DFT-HSE06 run on As2Se5 (Fdd2) finished: theoretical bandgap energy = 2.4 eV
r²SCAN+rVV10 run on As1 Sc1 Se1 (P4/nmm, No. 129) finished: volumetric mass density = 5.68 g cm⁻³, energy relative to competing phases = 33 meV/atom, cohesive energy = 4.75 eV per atom, electronic DOS g(E_F) = 0.14 per eV per atom
DD-RSH-CAM with spin-orbit coupling run on As4 Be1 Cd1 Ge2 (I-4, No. 82) finished: theoretical bandgap energy = 0.9 eV
DFT-HSE06 run on Ca1 F6 Fe1 Li1 (P-31c, No. 163) finished: theoretical E_g^dir = 5.42 eV, volumetric mass density = 3.19 g cm⁻³, energy relative to competing phases = -15 meV/atom
DFT-r2SCAN run on Be1 Mg1 Sb4 Si2 (I-4, No. 82) finished: compression modulus = 54 GPa
DFT-r2SCAN run on Cd1 Cu2 S3 Se1 Si1 (Cm, No. 8) finished: heat of formation = -0.6 eV per atom
DFT-r2SCAN run on Pd1 Si1 Ti1 (Pnma, No. 62), (101) surface plane finished: surface energy per unit area = 2.3 J/m²
r²SCAN+U run on BaCoF6 (R-3m) finished: mean atomic volume = 14 Å^3/atom
r²SCAN+rVV10 run on POBr2F (P21/c), (10-1) surface (remark: perhaps lowered by a distortion) finished: surface energy per unit area = 0.1 J/m²
DFT-PBEsol run on wurtzite mercuric sulfide finished: heat of formation = -0.2 eV per atom; vs measured: HgS (P3121): formation enthalpy -58.2 kJ/mol (298 K, red form)
DFT-r2SCAN run on BaSO4 (barium sulfate) (I41/amd, No. 141), (116) surface plane (remark: perhaps lowered by a distortion) finished: surface energy per unit area = 0.5 J/m²
DFT-r2SCAN run on Fe3 Ni1 Si1 (R3m, No. 160) finished: net magnetic moment μ = 1.6 μ_B/atom
DFT-r2SCAN run on Mn3Pt5 (Cmmm) finished: largest atom-resolved magnetic moment = 4.04 μ_B, magnetization = 0.42 T, magnitude of the spin polarization at the Fermi level = 18 %, energy of the lowest non-ferromagnetic order relative to the ferromagnetic state = -132 meV per magnetic atom
TASK run on Ba2HfO4 (I4/mmm) finished: excess of the minimum direct energy gap over E_g (DFT, TASK functional) = 0.16 eV
DFT-r2SCAN run on K1 P2 S6 Sb1 (P21, No. 4) finished: mean atomic volume = 26 Å^3/atom; vs measured: volume 24.63 Å³/atom (293 K, diffraction)
r²SCAN+U run on C2 Cu1 K2 O6 (Fdd2, No. 43) finished: volumetric mass density = 2.82 g cm⁻³, energy relative to competing phases = -35 meV/atom; vs measured: density 2.79 g/cm³ (single crystal)